Simulation summary

CrTi₃Te₆ (space group R-3, #148) by r²SCAN → mean atomic volume 26.2 A^3/atom
IrMn₂O₄ (space group Imma, #74), Imma ordering, 62% unlike pairs by PBEsol (remark: not the ground state) → near-Fermi-level density of states (DOS, window half-width ≈ 0.4 eV) 0.606 states/eV per atom, spin polarization near EF -34.60 %, Γ-point frequency of the computational cell's topmost phonon branch 617.3 cm⁻¹, max. atomic spin moment ms 3.876 Bohr magnetons, energy relative to the Cmmm ordering 106.9 meV per atom
Au6CdPb (space group Pmm2) by r²SCAN → near-Fermi-level density of states (DOS, window half-width ≈ 0.2 eV) 0.343 states/eV per atom
Li2RaSiSe4 (space group I-42m) by PET-MAD-S 1.6 (machine-learned potential) → c44 16.66 GPa, Poisson's ratio νH in the Hill approximation 0.326, polycrystalline longitudinal sound velocity 3.726 km/s, shear sound speed (polycrystalline) 1.893 km/s, Debye temperature ΘD from the average sound velocity 211.2 K
PdCoSrO₆ (space group P-31m, #162) by PBEsol (remark: doubtful: a missing or small moment may come from starting with too little spin, or none) → near-Fermi-level density of states (DOS, window half-width ≈ 0.4 eV) 0.689 states/eV per atom, spin polarization near EF -18.87 %, energy relative to the P312 ordering 11.78 meV per atom
Sn₈Ni (space group P-62m, #189) by PET-OMat-S (machine-learned potential) (remark: without LO-TO splitting) → highest phonon wavenumber at q = 0 (without LO–TO splitting) 163 cm⁻¹
FeBi₂TiO₆ (space group R-3, #148) by PBEsol → mean atomic volume 12.1 A^3/atom
ZnSr₃O₄ (space group Amm2, #38) by PBEsol → electron band mass 0.38 m_e
Pb₄Ni₄Y₃ (space group Immm, #71) by PBEsol → mean atomic volume 20.2 A^3/atom
TaNbAsP (space group Cm) by r²SCAN → formation energy per atom -0.89 eV per atom
Au₂PbGeO₄ (space group I222, #23) by r²SCAN → formation energy per atom -0.84 eV per atom
Pd₆FeMg (space group P4/mmm, #123) by EAM (force field) → mean atomic volume 15.0 A^3/atom
NiMnSrSi₂ (space group C2, #5) by PBEsol → mean distance between the silicon site and the 4 closest atoms 2.310 angstrom
ordered Sc₀.₇₅Al₀.₂₅N (space group P2/m, #10), biaxially strained by +0.75% in the (100) plane by PET-OMAD-S (machine-learned potential) → E(ε) − E(0) 1.612 meV per atom, average in-plane stress (tensile positive) 3.311 GPa
GaCl₂ (space group Cm, #8) by r²SCAN+rVV10 (remark: doubtful: two programs disagree under rev-vdW-DF2) → electron band mass 1.37 m_e
In₃Sc₄N₇ (space group I4mm, #107) by TPSS (remark: doubtful: it includes the strain energy of another functional's geometry) → formation energy per atom -1.02 eV per atom
TlAl₇Ir₂Ba₂ (space group P2/m, #10) by MACE-MPA-0 (machine-learned potential) → incompressibility 61 GPa
GaCoU (space group P-62m, #189) by LDA → near-Fermi-level density of states (DOS, window half-width ≈ 0.2 eV) 1.506 states/eV per atom, spin polarization near EF 44.37 %, max. atomic spin moment ms 0.836 Bohr magnetons
Sc4ZrO (space group C2/c), +3% uniaxial strain along [100] by SevenNet-0 (machine-learned potential) → E(ε) − E(0) 0.195 meV per atom, uniaxial tensile stress (negative in compression) -1.146 GPa
In4Ga2Se5S (space group P3m1), at 8 GPa by vdW-DF → directional harmonic mean hole mass ⟨1/mh*⟩⁻¹ 0.215 m_e
MoNb₂O₈ (space group Cmm2, #35), ε_[010] = -3.6%, uniaxial by WC → mean atomic volume 13.7 A^3/atom
Sn₂TiIn₃O₆ (space group C2/m, #12), C2/m ordering, 67% unlike pairs by r²SCAN → mean atomic volume 15.2 A^3/atom
ZrBa₂O₂Se₂ (space group I4/mmm, #139) by r²SCAN → incompressibility 70 GPa
GaAu₂RhSc₄ (space group R-3m, #166) by MACE-MPA-0 (machine-learned potential) → wavenumber of the lowest-lying optical phonon at the Brillouin zone centre (negative if imaginary) 43.53 cm⁻¹
NiPt3Si8 (space group Pm-3m) by HSE06 → near-Fermi-level density of states (DOS, window half-width ≈ 0.4 eV) 0.225 states/eV per atom
ordered Mg₀.₂₅Zn₀.₇₅O (space group Pm, #6) by r²SCAN → calculated band gap 1.79 eV [lab value: Mg0.25Zn0.75O (alloy, P63mc): band gap 3.83 eV (film, optical absorption)]
BiAuS (space group P1, #1) by PBEsol (remark: without LO-TO splitting) → highest phonon wavenumber at q = 0 (without LO–TO splitting) 355 cm⁻¹
Bi₂LaLi₂Ag (space group P-3m1, #164), in the unit cell of NaLi₂LaBi₂ by PBEsol (remark: doubtful: the gap is so narrow that the bands may be crossed or inverted) → calculated band gap 0.05 eV
V₂B (space group I4/mcm, #140) by LAK (remark: doubtful: it includes the strain energy of another functional's geometry) → formation energy per atom -0.59 eV per atom
beta-BeO, biaxially strained by +1% in the (100) plane by PBEsol → electron band mass 0.57 m_e
AlAg₄Sc₅ (space group P4/mmm, #123) by PET-OMat-S (machine-learned potential) (remark: without LO-TO splitting) → highest phonon wavenumber at q = 0 (without LO–TO splitting) 263 cm⁻¹
ordered Sc₀.₅In₀.₅N (space group Cm, #8) by LDA (remark: doubtful: it includes the strain energy of another functional's geometry) → formation energy per atom -1.12 eV per atom